r2SCAN gives α-B [R-3m] (at 2.5 GPa) a K0 of 225 GPa. Experimentally, B (alpha-B, rhombohedral, R-3m) has a bulk modulus of 224 GPa (single crystal, single-crystal XRD under pressure).
PBEsol gives Ti2BC [Amm2] a K0 of 250 GPa.
PET-OMat-S (machine-learned potential) gives LiHgSeI [R3m] a K0 of 25 GPa.
SevenNet-l3i5 (machine-learned potential) predicts that Rb2SrPb2Se4 [C2/m] has a K0 of 16 GPa.
LDA gives AgCu2Al [P4/mmm] (remark: doubtful: it relaxed to a cell whose proportions differ from the given one's by over 8%) a K0 of 157 GPa.
LDA gives CsHgInBr6 [P312] a K0 of 17 GPa.
PBEsol predicts that NaLi2YP2 [P-3m1] has a K0 of 48 GPa.
HSE06 predicts that Ti2BP [P63/mmc] has a K0 of 171 GPa.
Stillinger-Weber (force field) gives Zn2SeTe [P3m1] a K0 of 78 GPa.
PBEsol gives MgLu3N [Pm-3m] a K0 of 85 GPa.
HSE06 predicts that LiCuH [P4/mmm] has a K0 of 60 GPa.
PET-OMat-S (machine-learned potential) predicts that Rh4TiAl5 [P4/mmm] has a K0 of 160 GPa.
PET-OMat-S (machine-learned potential) predicts that Zn2Hg2Se2STe [Pm] has a K0 of 46 GPa.
PBEsol gives InGaScP3 [P63mc] a K0 of 70 GPa.
PET-MAD-S 1.6 (machine-learned potential) gives Ta2NbSb [P42/mmc] a K0 of 159 GPa.
PBEsol gives Ag2HgPbSe2Te2 [Fmm2] a K0 of 47 GPa.
PBEsol predicts that TaMnIr2 [I-4m2] (remark: not the ground state) has a K0 of 270 GPa.
PET-OMat-S (machine-learned potential) gives Ni6FeSb [Cmmm] a K0 of 173 GPa.
PET-OMAD-S (machine-learned potential) gives Sr2PdGa3 [Pmm2] a K0 of 46 GPa.
PBEsol predicts that TiNbMo4 [P-3m1] has a K0 of 234 GPa.
rVV10 gives TeAsI [P63mc] a K0 of 28 GPa.
PBEsol predicts that BeCdGe2As4 [I-4] has a K0 of 67 GPa.
PET-OMat-S (machine-learned potential) predicts that GaAlAsSb [R3m] has a K0 of 52 GPa.
SevenNet-l3i5 (machine-learned potential) predicts that InB3N4 [Cm] has a K0 of 155 GPa.